Computed values

| Compound | Symmetry | Method | Mean atomic volume [Å³ per atom] | observed |
|---|---|---|---|---|
| vanadyl phosphate (VPO5) | P-1, No. 2 | r²SCAN | 12.6 | VPO5 (Pnma): volume = 11.87 Å³/atom (diffraction) |
| HfCrSn2 | Pmma, No. 51 | r²SCAN | 20.4 | - |
| Cu2O2(SeO4) | C2/c, No. 15 | r2SCAN+rVV10 | 11.9 | - |
| InGaS | P2_1/c, No. 14 | r2SCAN+rVV10 | 23.4 | - |